We ran r²SCAN+D3(BJ) on Li_i^{0} in Cs2LiGaF6 in P-3m1, no. 164 (calculated in a cell of 30 atoms) and found that its calculated maximum bandgap in the neighbourhood of the Fermi energy is 6.934 eV and its calculated electronic gap between occupied and empty levels is 0.000 eV. We ran PW91 on P_Se in Mg4SeTe3 in P-4m2, no. 115 (1/4 substitution) (remark: doubtful: it includes the strain energy of another functional's geometry) and found that its substitution energy E_sub is 2.61 eV. We ran PBE on PdPtGe in P1 and found that its mean density of states in a window of roughly ±0.4 eV centred on E_F is 0.236 states/eV per atom. When the SnPb2SeTe2(11-20) surface in P-3m1, no. 164 (d_slab = 6.6 Å) is calculated with PBEsol, the surface energy per unit area is 0.52 J/m2. We ran LDA on the Mn2NiAu(110) surface in P4/mmm, no. 123 (d_slab = 4.2 Å) and found that its E_vac − E_F is 4.53 eV. We ran HSE06@PBE on the (11-20) surface of Al2BAs3 in P3m1 (3.8 Å film) and found that its electron affinity (EA) is 3.60 eV. We ran r²SCAN+D3(BJ) on an ultrathin sheet of BiSbSeTe2 in P2_1/m, no. 11 (1 ML) and found that its cleavage energy is 0.31 J/m2. When a neutral Te vacancy (10-fold site) in BaTiTe2H2 in Pmm2 (under +0.75% of biaxial strain in the (100) plane (on the ordered crystal's own axes), 24-atom cell, from the pure elements) is calculated with LDA (remark: doubtful: it includes the strain energy of another functional's geometry), the formation enthalpy is 2.11 eV. We ran PBE on an ultrathin sheet of SnPtS4 and found that its calculated E_g is 1.26 eV. We ran rSCAN on V_Sc^{0} in YSc3B8 in P6/mmm, no. 191 (calculated in a cell of 24 atoms) and found that its mean density of states in a window of roughly ±0.4 eV centred on E_F is 0.237 states/eV per atom. We ran PBEsol on Si2CGe in R3m and found that its mean density of states in a window of roughly ±0.2 eV centred on E_F is 0.223 states/eV per atom and its mean carrier speed at the Fermi energy is 7.054 10⁵ m/s. When Heusler MnCo2Si in Fm-3m is calculated with LDA, the maximum spin magnetic moment on a single atom is 2.755 Bohr magnetons. Experiment gives it an ordered moment of 3.6 μB (L21, for Mn). When Bi_Te (site 1 of 3) in Pt4Se5Te3 in P3m1, no. 156 (1/9 substitution) is calculated with optB88-vdW, the mean density of states in a window of roughly ±0.4 eV centred on E_F is 0.338 states/eV per atom. When MnBi2Te4 in R-3m, no. 166 is calculated with AM05 (remark: not the ground state), the magnetic moment is 0.71 μ_B/atom. We ran r²SCAN on the Ge2Sc2SeTe4(010) surface in Cm, no. 8 (d_slab = 8.6 Å) and found that its valence band maximum below the vacuum level is 5.01 eV. When an ultrathin sheet of CrSiS3 is calculated with rSCAN (remark: not the ground state), the magnetic moment is 0.60 μ_B/atom. We ran MACE-MPA-0 (machine-learned potential) on an ultrathin sheet of Ta3S5Te in Cm, no. 8 (1 ML) (remark: doubtful: it includes the strain energy of another functional's geometry) and found that its formation enthalpy is -0.90 eV per atom. We ran HSE06 on α-cristobalite SiO2 in P43212 and found that its calculated E_g is 7.36 eV. In experiments on SiO2 (hexagonal, P3121), the band gap is 8.9 eV (direct). We ran GFN1-xTB (tight binding) on Sb substituting for W in NbWS2Se2 in P-6m2 (11.1% Sb) and found that its mean density of states in a window of roughly ±0.4 eV centred on E_F is 0.568 states/eV per atom. When the B1 sodium bromide(110) surface (d_slab = 10.6 Å) is calculated with SCAN (remark: doubtful: it includes the strain energy of another functional's geometry), the surface energy per unit area is 0.33 J/m2. Measurements on NaBr (Fm-3m) find a surface energy of 0.178 J/m² ((001) face, extrapolated to 0 K, cleavage or contact angle). When an ultrathin sheet of α-germanium selenide (4 layers thick) is calculated with rev-vdW-DF2, the valence band maximum below the vacuum level is 4.79 eV. In experiments on GeSe (orthorhombic layered, Pnma), the ionisation energy is 5.48 eV (XPS). We ran PBEsol on the α-zinc diphosphide(001) surface (d_slab = 4.6 Å) and found that its calculated E_g is 1.50 eV. Experimentally, bulk ZnP2 (P43212) has a band gap of 2.1 eV (single crystal, indirect gap). We ran PBE on the (001) surface of HfZr2N3 in I4/mmm (13.7 Å film) and found that its mean density of states in a window of roughly ±0.2 eV centred on E_F is 0.335 states/eV per atom. When Li substituting for Mg (13-fold site) in MgAl in P2/m (8.33% Li) is calculated with PBEsol, the unit-cell parameter a is 5.076 Å, the b is 3.011 Å, the lattice parameter c is 7.540 Å, the mean distance between the dopant and its 13 nearest neighbours is 3.064 Å and the volume change per atom is -0.907 %.